{"formula": "BeZnTe2", "sg": "P-4m2", "case": "temperature: 300", "xc": "DFT-HSE06", "BTE-calculated κ_latt in the direction of easiest heat flow at 300 K (DFT-HSE06) [W/mK]": 17.51, "Tr(κL)/3 of the isotope-pure crystal at 300 K from the phonon Boltzmann equation with HSE06 [W/mK]": 16.43, "proportion of heat-carrying phonon scattering due to 4-phonon interactions at 300 K (Peierls-Boltzmann equation, HSE06 hybrid functional) [%]": 10.7, "κ-weighted median phonon MFP (HSE06, BTE, 300 K) [nm]": 209.3, "lattice thermal conductivity κa at 300 K (Boltzmann transport, HSE06 hybrid functional) [W/mK]": 17.51, "HSE06 phonon thermal conductivity in the b direction at 300 K from Boltzmann transport theory [W/mK]": 17.51}
{"formula": "zincblende indium(III) arsenide", "case": "temperature: 300", "experimental value": "thermal conductivity = 27.3 W/(m K) (cubic, 300 K)", "xc": "DFT-HSE06", "BTE-calculated κ_latt in the direction of easiest heat flow at 300 K (DFT-HSE06) [W/mK]": 27.98, "Tr(κL)/3 of the isotope-pure crystal at 300 K from the phonon Boltzmann equation with HSE06 [W/mK]": 28.04, "proportion of heat-carrying phonon scattering due to 4-phonon interactions at 300 K (Peierls-Boltzmann equation, HSE06 hybrid functional) [%]": 18.0, "κ-weighted median phonon MFP (HSE06, BTE, 300 K) [nm]": 445.9, "lattice thermal conductivity κa at 300 K (Boltzmann transport, HSE06 hybrid functional) [W/mK]": 27.98, "HSE06 phonon thermal conductivity in the b direction at 300 K from Boltzmann transport theory [W/mK]": 27.98}
{"formula": "Ga3Ru", "sg": "P42/mnm", "case": "temperature: 300", "experimental value": "thermal conductivity = 7 W/(m K) (300 K, less the electrons' part, lattice part)", "xc": "DFT-HSE06", "BTE-calculated κ_latt in the direction of easiest heat flow at 300 K (DFT-HSE06) [W/mK]": 6.80, "Tr(κL)/3 of the isotope-pure crystal at 300 K from the phonon Boltzmann equation with HSE06 [W/mK]": 6.67, "proportion of heat-carrying phonon scattering due to 4-phonon interactions at 300 K (Peierls-Boltzmann equation, HSE06 hybrid functional) [%]": 4.8, "κ-weighted median phonon MFP (HSE06, BTE, 300 K) [nm]": 58.3, "lattice thermal conductivity κa at 300 K (Boltzmann transport, HSE06 hybrid functional) [W/mK]": 6.80, "HSE06 phonon thermal conductivity in the b direction at 300 K from Boltzmann transport theory [W/mK]": 6.80}
{"formula": "sodium cuprate(III)", "sg": "Cmcm", "case": "temperature: 300", "xc": "DFT-HSE06", "BTE-calculated κ_latt in the direction of easiest heat flow at 300 K (DFT-HSE06) [W/mK]": 35.30, "Tr(κL)/3 of the isotope-pure crystal at 300 K from the phonon Boltzmann equation with HSE06 [W/mK]": 14.86, "proportion of heat-carrying phonon scattering due to 4-phonon interactions at 300 K (Peierls-Boltzmann equation, HSE06 hybrid functional) [%]": 17.2, "κ-weighted median phonon MFP (HSE06, BTE, 300 K) [nm]": 13.1, "lattice thermal conductivity κa at 300 K (Boltzmann transport, HSE06 hybrid functional) [W/mK]": 35.30, "HSE06 phonon thermal conductivity in the b direction at 300 K from Boltzmann transport theory [W/mK]": 4.10}
{"formula": "AlBe4CuO6", "sg": "R-3m", "case": "temperature: 300", "xc": "DFT-HSE06", "BTE-calculated κ_latt in the direction of easiest heat flow at 300 K (DFT-HSE06) [W/mK]": 127.43, "Tr(κL)/3 of the isotope-pure crystal at 300 K from the phonon Boltzmann equation with HSE06 [W/mK]": 102.91, "proportion of heat-carrying phonon scattering due to 4-phonon interactions at 300 K (Peierls-Boltzmann equation, HSE06 hybrid functional) [%]": 5.3, "κ-weighted median phonon MFP (HSE06, BTE, 300 K) [nm]": 52.1, "lattice thermal conductivity κa at 300 K (Boltzmann transport, HSE06 hybrid functional) [W/mK]": 127.43, "HSE06 phonon thermal conductivity in the b direction at 300 K from Boltzmann transport theory [W/mK]": 127.43}
{"formula": "Ga2MgSiN4", "sg": "I-42m", "case": "temperature: 300", "xc": "DFT-HSE06", "BTE-calculated κ_latt in the direction of easiest heat flow at 300 K (DFT-HSE06) [W/mK]": 90.19, "Tr(κL)/3 of the isotope-pure crystal at 300 K from the phonon Boltzmann equation with HSE06 [W/mK]": 93.45, "proportion of heat-carrying phonon scattering due to 4-phonon interactions at 300 K (Peierls-Boltzmann equation, HSE06 hybrid functional) [%]": 1.9, "κ-weighted median phonon MFP (HSE06, BTE, 300 K) [nm]": 284.6, "lattice thermal conductivity κa at 300 K (Boltzmann transport, HSE06 hybrid functional) [W/mK]": 90.19, "HSE06 phonon thermal conductivity in the b direction at 300 K from Boltzmann transport theory [W/mK]": 90.19}
{"formula": "La6B6O18", "sg": "Pm", "case": "temperature: 300", "xc": "DFT-HSE06", "BTE-calculated κ_latt in the direction of easiest heat flow at 300 K (DFT-HSE06) [W/mK]": 1.73, "Tr(κL)/3 of the isotope-pure crystal at 300 K from the phonon Boltzmann equation with HSE06 [W/mK]": 1.57, "proportion of heat-carrying phonon scattering due to 4-phonon interactions at 300 K (Peierls-Boltzmann equation, HSE06 hybrid functional) [%]": 19.0, "κ-weighted median phonon MFP (HSE06, BTE, 300 K) [nm]": 20.1, "lattice thermal conductivity κa at 300 K (Boltzmann transport, HSE06 hybrid functional) [W/mK]": 1.42, "HSE06 phonon thermal conductivity in the b direction at 300 K from Boltzmann transport theory [W/mK]": 1.73}
{"formula": "KGeB3", "sg": "R-3m", "case": "temperature: 300", "xc": "DFT-HSE06", "BTE-calculated κ_latt in the direction of easiest heat flow at 300 K (DFT-HSE06) [W/mK]": 31.40, "Tr(κL)/3 of the isotope-pure crystal at 300 K from the phonon Boltzmann equation with HSE06 [W/mK]": 29.36, "proportion of heat-carrying phonon scattering due to 4-phonon interactions at 300 K (Peierls-Boltzmann equation, HSE06 hybrid functional) [%]": 7.3, "κ-weighted median phonon MFP (HSE06, BTE, 300 K) [nm]": 132.2, "lattice thermal conductivity κa at 300 K (Boltzmann transport, HSE06 hybrid functional) [W/mK]": 31.40, "HSE06 phonon thermal conductivity in the b direction at 300 K from Boltzmann transport theory [W/mK]": 31.40}
{"formula": "Au5Na3S4", "sg": "R-3m", "xc": "DFT-HSE06", "BTE-calculated κ_latt in the direction of easiest heat flow at 300 K (DFT-HSE06) [W/mK]": 1.90}
{"formula": "ScY2N3", "sg": "P-3m1", "xc": "DFT-HSE06", "BTE-calculated κ_latt in the direction of easiest heat flow at 300 K (DFT-HSE06) [W/mK]": 12.74, "ΔκL/κL from natural to isotopically pure composition (HSE06, 300 K) [%]": 0}
{"formula": "NbTaCa2O4F2", "sg": "Pma2", "case": "temperature: 300", "xc": "DFT-HSE06", "BTE-calculated κ_latt in the direction of easiest heat flow at 300 K (DFT-HSE06) [W/mK]": 15.13, "Tr(κL)/3 of the isotope-pure crystal at 300 K from the phonon Boltzmann equation with HSE06 [W/mK]": 10.77, "proportion of heat-carrying phonon scattering due to 4-phonon interactions at 300 K (Peierls-Boltzmann equation, HSE06 hybrid functional) [%]": 8.5, "κ-weighted median phonon MFP (HSE06, BTE, 300 K) [nm]": 28.0, "lattice thermal conductivity κa at 300 K (Boltzmann transport, HSE06 hybrid functional) [W/mK]": 13.81, "HSE06 phonon thermal conductivity in the b direction at 300 K from Boltzmann transport theory [W/mK]": 2.64}
{"formula": "MgGeN2", "sg": "I-42d", "case": "temperature: 300, grain: 20", "xc": "DFT-HSE06", "BTE-calculated κ_latt in the direction of easiest heat flow at 300 K (DFT-HSE06) [W/mK]": 72.50, "Tr(κL)/3 of the isotope-pure crystal at 300 K from the phonon Boltzmann equation with HSE06 [W/mK]": 76.95, "proportion of heat-carrying phonon scattering due to 4-phonon interactions at 300 K (Peierls-Boltzmann equation, HSE06 hybrid functional) [%]": 1.8, "κ-weighted median phonon MFP (HSE06, BTE, 300 K) [nm]": 198.3, "lattice thermal conductivity κa at 300 K (Boltzmann transport, HSE06 hybrid functional) [W/mK]": 67.03, "HSE06 phonon thermal conductivity in the b direction at 300 K from Boltzmann transport theory [W/mK]": 67.03}
{"formula": "MoP2S2", "sg": "P3m1", "case": "temperature: 300", "xc": "HSE06+D3", "BTE-calculated κ_latt in the direction of easiest heat flow at 300 K (DFT-HSE06) [W/mK]": 68.53, "Tr(κL)/3 of the isotope-pure crystal at 300 K from the phonon Boltzmann equation with HSE06 [W/mK]": 49.81, "proportion of heat-carrying phonon scattering due to 4-phonon interactions at 300 K (Peierls-Boltzmann equation, HSE06 hybrid functional) [%]": 8.5, "κ-weighted median phonon MFP (HSE06, BTE, 300 K) [nm]": 72.3, "lattice thermal conductivity κa at 300 K (Boltzmann transport, HSE06 hybrid functional) [W/mK]": 68.53, "HSE06 phonon thermal conductivity in the b direction at 300 K from Boltzmann transport theory [W/mK]": 68.53}
{"formula": "Mg2SnSe4", "sg": "Cmmm", "case": "temperature: 300", "xc": "DFT-HSE06", "BTE-calculated κ_latt in the direction of easiest heat flow at 300 K (DFT-HSE06) [W/mK]": 4.21, "Tr(κL)/3 of the isotope-pure crystal at 300 K from the phonon Boltzmann equation with HSE06 [W/mK]": 2.67, "proportion of heat-carrying phonon scattering due to 4-phonon interactions at 300 K (Peierls-Boltzmann equation, HSE06 hybrid functional) [%]": 6.1, "κ-weighted median phonon MFP (HSE06, BTE, 300 K) [nm]": 14.0, "lattice thermal conductivity κa at 300 K (Boltzmann transport, HSE06 hybrid functional) [W/mK]": 1.77, "HSE06 phonon thermal conductivity in the b direction at 300 K from Boltzmann transport theory [W/mK]": 1.91}
{"formula": "Mg8ZnV6O24", "sg": "I-4", "case": "temperature: 300", "xc": "DFT-HSE06", "BTE-calculated κ_latt in the direction of easiest heat flow at 300 K (DFT-HSE06) [W/mK]": 3.27, "Tr(κL)/3 of the isotope-pure crystal at 300 K from the phonon Boltzmann equation with HSE06 [W/mK]": 2.82, "proportion of heat-carrying phonon scattering due to 4-phonon interactions at 300 K (Peierls-Boltzmann equation, HSE06 hybrid functional) [%]": 4.9, "κ-weighted median phonon MFP (HSE06, BTE, 300 K) [nm]": 20.0, "lattice thermal conductivity κa at 300 K (Boltzmann transport, HSE06 hybrid functional) [W/mK]": 3.27, "HSE06 phonon thermal conductivity in the b direction at 300 K from Boltzmann transport theory [W/mK]": 3.27}
{"formula": "cubic La2O3", "sg": "Ia-3", "case": "temperature: 300", "xc": "DFT-HSE06", "BTE-calculated κ_latt in the direction of easiest heat flow at 300 K (DFT-HSE06) [W/mK]": 6.43, "Tr(κL)/3 of the isotope-pure crystal at 300 K from the phonon Boltzmann equation with HSE06 [W/mK]": 6.44, "proportion of heat-carrying phonon scattering due to 4-phonon interactions at 300 K (Peierls-Boltzmann equation, HSE06 hybrid functional) [%]": 2.8, "κ-weighted median phonon MFP (HSE06, BTE, 300 K) [nm]": 98.8, "lattice thermal conductivity κa at 300 K (Boltzmann transport, HSE06 hybrid functional) [W/mK]": 6.43, "HSE06 phonon thermal conductivity in the b direction at 300 K from Boltzmann transport theory [W/mK]": 6.43}